Computed values

When Co2LaMn2P4Y in C222 is calculated with MACE-MPA-0 (machine-learned potential), the compression modulus is 111 GPa.

We ran PBEsol on AsHfP2Ta2 in Amm2 (using the Ta2NbAsP2 cell parameters) and found that its intrinsic resistivity at 300 K is 51 μΩ-cm.

When rhombohedral lanthanum ferrite (-2% strain applied along the [0001] axis) is calculated with r2SCAN, the average lateral strain is 0.451 %.

When BiCuZn in Cmcm is calculated with r²SCAN+rVV10, the a is 3.213 Å, the lattice constant c is 3.892 Å, the crystallographic density Dx is 9.337 g/cm3 and the mean nearest-neighbor separation is 2.637 Å.

When Ag2As in P4/nmm is calculated with r2SCAN, the electronic DOS in a window of about ±0.2 eV centered on the Fermi energy is 0.405 states/eV per atom, the direction-averaged ωp is 5.557 eV, the Drude plasma frequency for light polarized in the basal plane is 5.949 eV, the bare c-axis plasma frequency ωp,c is 4.677 eV, the directionally averaged resistivity–mean free path product is 12.41 10⁻¹⁶ Ω m² and the bulk resistivity × MFP, basal plane is 11.18 10⁻¹⁶ Ω m².

When Hf2MnAu in P4/mmm is calculated with r2SCAN, the atomic volume is 17 Å3/atom.

When InAl3PAs3 in Pmm2 (-3% uniaxial strain along [010]) is calculated with r²SCAN+D3(BJ)-ATM, the strain energy per atom is 7.703 meV atom⁻¹ and the σ_uniaxial (tensile > 0) is -3.574 GPa.

When Co2P2Rb in I4/mmm is calculated with BLYP, the electronic DOS in a window of about ±0.2 eV centered on the Fermi energy is 0.696 states/eV per atom.

When BaGa in R-3m (+1.5% strain applied along the [11-20] axis) is calculated with HISS, the strain energy per atom is 1.044 meV atom⁻¹ and the σ_uniaxial (tensile > 0) is 0.739 GPa.

When AgSr2Zn in P4/mmm is calculated with HSE06 (remark: doubtful: it includes the strain energy of another functional's geometry), the E_form is -0.2 eV per atom.

We ran PBEsol on ordered Sn0.5Ge0.5 in P-6m2 and found that its atomic volume is 29 Å3/atom.

We ran HSE06+D3 on Br6Cu2Te in R-3 (-1.2% strain applied along the [1-100] axis) (remark: doubtful: the cell may not be fully relaxed) and found that its atomic volume is 29 Å3/atom.

We ran PBEsol on CuIn4Pd in P4/mmm and found that its intrinsic resistivity at 300 K is 6 μΩ-cm.

We ran OFR2 on D022-MgAl3 in I4/mmm and found that its electronic DOS in a window of about ±0.2 eV centered on the Fermi energy is 0.378 states/eV per atom and its Fermi-surface average of vF is 12.11 10⁵ m/s.

When AuCuSb in F-43m is calculated with PBEsol (remark: without LO-TO splitting), the top zone-centre optical mode is 154 cm^-1.

When BeMgTe4Zn2 in P-42m is calculated with r²SCAN0, the atomic volume is 28 Å3/atom.

When C49 hafnium digermanide (under biaxial strain of -0.75% in the (001) plane) is calculated with r2SCAN, the a is 3.756 Å, the b is 14.92 Å, the lattice constant c is 3.772 Å, the crystallographic density Dx is 10.18 g/cm3, the mean nearest-neighbor separation is 2.666 Å and the shortest center-to-vertex distance in the Hf coordination polyhedron is 2.752 Å. Experiment gives HfGe2 (Cmcm) a = 3.815, b = 15.004, c = 3.78 Å (diffraction, on the paper's own axes).

When F6GeLiRb in P312 is calculated with PBEsol, the wavenumber of the lowest-lying optical phonon at the Brillouin zone centre (negative if imaginary) is 64.48 cm^-1, the average ε∞ is 1.938, the directionally averaged long-wavelength refractive index is 1.392 and the ne − no is -0.005.

We ran SevenNet-l3i5 (machine-learned potential) on H2Na2SSe in Pm (remark: doubtful: it relaxed to a cell whose proportions differ from the given one's by over 8%) and found that its modulus of rigidity (Hill average) is 7.03 GPa, its aggregate Young's modulus Y (VRH) is 18.26 GPa, its isotropic Poisson ratio (VRH) is 0.298, its longitudinal wave velocity of the polycrystalline aggregate is 3.275 km s⁻¹, its transverse elastic wave velocity in the polycrystal is 1.756 km s⁻¹ and its Debye temperature (elastic) is 217.7 K.

When AgGaSrZn in R3m is calculated with r2SCAN (remark: doubtful), the bare c-axis plasma frequency ωp,c is 2.907 eV and the ρλ along the c-axis is 37.34 10⁻¹⁶ Ω m².

We ran GFN1-xTB (tight binding) on ordered Sn0.25Si0.25Ge0.5 in P3m1 (+1.5% strain applied along the [1-100] axis) and found that its atomic volume is 26 Å3/atom.

We ran r2SCAN on IrO3Sr2 in Immm and found that its wavenumber of the lowest-lying optical phonon at the Brillouin zone centre (negative if imaginary) is 114.7 cm^-1.

When PtV in Pm-3m (using the VRu cell parameters) is calculated with OFR2 (remark: doubtful), the electronic DOS in a window of about ±0.2 eV centered on the Fermi energy is 1.543 states/eV per atom, the Fermi-surface average of vF is 3.412 10⁵ m/s and the spin polarisation in the vicinity of the Fermi level is 41.99 %.

We ran N12-SX on Ag2BGaO4 in I-4 (ε_biax = +1.5% in the (001) plane, all other strains zero) and found that its calculated bandgap energy is 1.9 eV.